Computed values

[DFT-HSE06] GeSiO4 (C2, no. 5): calculated width of the largest electronic gap close to E_F = 5.633 eV, calculated HOMO-LUMO gap = 5.633 eV
[DFT-PBEsol] Ca3Au (Pnma), (100) surface, 3.9 Å film: D(E) averaged from about 0.2 eV below to about 0.2 eV above E_F = 0.682 states/eV per atom
[DFT-PBE] hexagonal antiperovskite Ba3NSb (P63/mmc) (remark: doubtful): calculated direct gap E_g,dir = 0.841 eV
[PBE+D3(BJ)] SnPtS2Se2 (Pm, no. 6), 2D sheet, 1 layer (remark: doubtful): conduction band minimum below the vacuum level = 4.96 eV
[DFT-PBEsol] HfSc3N4 (Pm-3m, no. 221): arithmetic mean of the Voigt and Reuss shear moduli = 183.8 GPa, E_VRH = 437.7 GPa, maximum zone-centre vibrational frequency of the computational cell = 538.0 cm⁻¹, E_mix (ref. HfN and ScN, both Fm-3m) = -77.02 meV atom⁻¹, Hill-averaged Poisson ratio = 0.190, longitudinal sound speed in the polycrystalline material = 8.359 km s⁻¹
[revPBE] AsSbBr3I3, 2D sheet (remark: doubtful): conduction band minimum below the vacuum level = 3.83 eV
[DFT-PBEsol] defect chalcopyrite CdGa2Se4 (I-4), neutral Cd vacancy, under +3% of biaxial strain in the (001) plane, 35-atom cell, from the pure elements: energy of formation = 3.19 eV
[DFT-PBEsol] Ge (P-3m1, no. 164), substitutional antimony, 1 in 36: a-axis lattice constant = 4.041 Å, lattice constant c = 6.627 Å, average bond length at the dopant site (4 nearest neighbors) = 2.650 Å, volumetric strain based on volume per atom = 1.537 %
[vdW-DF-cx] HfTaSe4 (P2/m, no. 10), 2D sheet, 1 layer: E_vac − E_F = 5.00 eV
[DFT-r2SCAN] PdNiGe2 (Pmn21), (010) surface, 11.2 Å film: surface formation energy = 1.58 J/m^2
[DFT-r2SCAN] 1T-TiSe2 (P-3m1, no. 164), 2D sheet, 2 layers: D(E) averaged from about 0.2 eV below to about 0.2 eV above E_F = 0.230 states/eV per atom
[DFT-PBE] Mg2Hg (Pnma, no. 62), neutral magnesium vacancy (site 1 of 2), 24-atom cell: D(E) averaged from about 0.4 eV below to about 0.4 eV above E_F = 0.321 states/eV per atom
[r2SCAN+rVV10] Ga2AlN3 (Cmc2_1, no. 36): calculated width of the largest electronic gap close to E_F = 3.088 eV, calculated HOMO-LUMO gap = 3.088 eV; vs lab value: Ga2AlN3 (alloy, P63mc): band gap = 4.09 eV (film, photoluminescence peak)
[DFT-PBEsol] ThPt2 (Fd-3m), Sr substituting for Th, 1 in 8: D(E) averaged from about 0.4 eV below to about 0.4 eV above E_F = 0.682 states/eV per atom
[DFT-PBEsol] Fe3N (P6322), B substituting for N, 25% B: D(E) averaged from about 0.4 eV below to about 0.4 eV above E_F = 0.849 states/eV per atom, spin polarization near the Fermi level = -33.28 %, total magnetic moment per cell = 24.5 μB, largest local magnetic moment (spin contribution) = 2.103 μB
[DFT-PBE] Co3Pt2Al (P2/m, no. 10), zinc dopant on a platinum site (site 1 of 3), 25% Zn: D(E) averaged from about 0.4 eV below to about 0.4 eV above E_F = 1.140 states/eV per atom, spin polarization near the Fermi level = -64.89 %, total magnetic moment per cell = 9.121 μB, largest local magnetic moment (spin contribution) = 1.497 μB
[DFT-PBEsol] Cd2SSe (Pmn21), (100) surface, 8.4 Å film: surface formation energy = 0.37 J/m^2
[DFT-PBE] Ga2TeSe, 2D sheet (remark: doubtful): ionization potential (IP) = 5.22 eV
[DFT-HSE06] K2PdBr3Cl (Amm2) (remark: doubtful: it includes the strain energy of another functional's geometry): E_mix (ref. K2PdBr4 and K2PdCl4, both P4/mmm) = 1.388 meV atom⁻¹
[DFT (LDA)] CrCl3 (C2/m, no. 12), 2D sheet, 1 layer (remark: doubtful: it includes the strain energy of another functional's geometry): cleaving energy = 0.12 J/m^2
[DFT-PBE] AlGaP2(11-20) slab (P3m1, no. 156), 5.8 Å film: surface formation energy = 0.78 J/m^2
[DFT-PBE] zinc blende BAs, neutral antisite boron on the arsenic sublattice, 54-atom cell: mean outward relaxation of the nearest neighbours around the defect = -0.246 Å, largest displacement magnitude among host-lattice atoms = 0.246 Å
[PBE0@PBE] Mg3Zn2O5 (Immm), (001) surface, 7.5 Å film: conduction band minimum below the vacuum level = 2.52 eV
[DFT (LDA)] Ag3Cu3N2 (P-4m2), Cd substituting for Ag (site 2 of 2), 1 in 12 (remark: doubtful: it includes the strain energy of another functional's geometry): substitution energy = 0.67 eV